DFT results

Sc2TaNbO8 (P2) by PBEsol => atomic volume 11.5 Å³/atom
K2WO4 (C2/m) by PET-MAD-S 1.6 (machine-learned potential) => atomic volume 18.2 Å³/atom; vs experiment: volume 18.36 Å³/atom (diffraction)
TiGe2O6 (C2, monoclinic) by MACE-MPA-0+D3(BJ) (machine-learned potential) => atomic volume 15.3 Å³/atom
ordered TaWS0.5Se3.5 (Pm, monoclinic) by r2SCAN+D3(BJ) => atomic volume 21.0 Å³/atom
IrCoSi2 (iridium cobalt silicide) (Pmc21, orthorhombic) by PBE => atomic volume 12.9 Å³/atom
ordered PbBiFeZr0.5Ti0.5O6 (C2, monoclinic) by PBEsol (remark: not the ground state) => atomic volume 13.6 Å³/atom
ordered CdSe0.5Te0.5 (R3m, rhombohedral) by PBEsol => atomic volume 31.2 Å³/atom
Se2S7 (P1) by PBE+D3(BJ) (remark: doubtful) => atomic volume 23.4 Å³/atom